Simulation summary

DFT-HSE06 gives TaNb2Bi3 [I41md, #109] an enthalpy of formation of 0.29 eV/atom.
WC gives Ni6SnSb [P-6m2, #187] (remark: doubtful: it includes the strain energy of another functional's geometry) an enthalpy of formation of -0.20 eV/atom.
PET-MAD-S 1.6 (machine-learned potential) predicts that ordered TaW0.5Mo1.5 [Amm2, #38] has an enthalpy of formation of -0.06 eV/atom.
r²SCAN+SOC predicts that K2HgGeSe4 [I-42m, #121] has an enthalpy of formation of -0.84 eV/atom.
MS0 gives Y2RhAgAl4 [Amm2, #38] an enthalpy of formation of -0.71 eV/atom.
DFT-r2SCAN predicts that ordered AgZnInSe1.5S1.5 [P1, #1] has an enthalpy of formation of -0.66 eV/atom.
r²SCAN+rVV10 predicts that Ba2Au2SnSbGe4 [Amm2] has an enthalpy of formation of -0.50 eV/atom.
DFT-PBEsol gives ZrMoNi2Ge4 [P4mm, #99] an enthalpy of formation of -0.43 eV/atom.
DFT-HSE06 predicts that SrBaNH [R3m, #160] has an enthalpy of formation of -0.59 eV/atom.
DFT (LDA) gives PbZnS2 [Pmn21] an enthalpy of formation of -0.66 eV/atom.
mBEEF predicts that Ca2CuAuO4 [P4/mmm, #123] has an enthalpy of formation of -1.78 eV/atom.
vdW-DF2 predicts that HfTiSnS6 [R3, #146] has an enthalpy of formation of -1.25 eV/atom.
rMS-RPBEl predicts that Ti2Pt [I4/mmm] has an enthalpy of formation of -0.76 eV/atom.
DFT (LDA) predicts that ordered NaTa0.5Nb2.5O8 [P1, #1] (remark: doubtful: it includes the strain energy of another functional's geometry) has an enthalpy of formation of -3.04 eV/atom.
DFT-PBEsol gives ordered InAs0.25P0.25Sb0.5 [Cm, #8] an enthalpy of formation of -0.11 eV/atom.
PET-MAD-S 1.6 (machine-learned potential) gives VPt2 [I4/mmm] an enthalpy of formation of -0.50 eV/atom. As measured, VPt2 (Immm) has a formation enthalpy of -111.6 kJ/mol (direct synthesis calorimetry at 1473 K).
BEEF-vdW gives CaLuSe2 [R-3m, #166] an enthalpy of formation of -1.76 eV/atom.
DFT-r2SCAN gives ordered Hf0.25Zr0.5Ti0.25N [Pmmm, #47] (remark: doubtful: it includes the strain energy of another functional's geometry) an enthalpy of formation of -1.94 eV/atom.
DFT-HSE06 predicts that MgNbGa2 [P4/mmm, #123] (remark: doubtful: it includes the strain energy of another functional's geometry) has an enthalpy of formation of -0.22 eV/atom.
vdW-DF-C09 predicts that Ni3Zn3Ga [R-3m] has an enthalpy of formation of -0.27 eV/atom.
DFT (LDA) gives Hf2RhGa [P4/mmm] (remark: doubtful: it includes the strain energy of another functional's geometry) an enthalpy of formation of -0.60 eV/atom.
DFT-r2SCAN predicts that Cu2GaSbSe4 [I-42m, #121] has an enthalpy of formation of -0.31 eV/atom.
DFT-HSE06 gives VTaNbIr [F-43m, #216] an enthalpy of formation of -0.45 eV/atom.
r²SCAN+rVV10 predicts that Sc2TiO5 [Cmc21, #36] has an enthalpy of formation of -3.60 eV/atom.
RPA@r²SCAN predicts that Sc2HfCu [P4/mmm] (remark: doubtful: it includes the strain energy of another functional's geometry) has an enthalpy of formation of -0.09 eV/atom.
DFT-PBEsol predicts that MgHgZn3Se5 [R3m] has an enthalpy of formation of -0.66 eV/atom.
DFT-r2SCAN predicts that Cd3Mg3S2Se4 [P3m1, #156] has an enthalpy of formation of -1.14 eV/atom.
BEEF-vdW gives W8Al3C [P422, #89] an enthalpy of formation of 0.28 eV/atom.
rVV10 gives Zr2SnS6 [P-3m1, #164] an enthalpy of formation of -1.30 eV/atom.
PET-OMat-S (machine-learned potential) predicts that La2Ir3Ga [R-3m, #166] has an enthalpy of formation of -0.75 eV/atom.
DFT-PBEsol gives ScTiB4 [P6/mmm, #191] (2 + 2 superlattice) an enthalpy of formation of -1.01 eV/atom.
DFT-PBEsol predicts that Co3Ga2Ge2 [Immm, #71] has an enthalpy of formation of -0.27 eV/atom.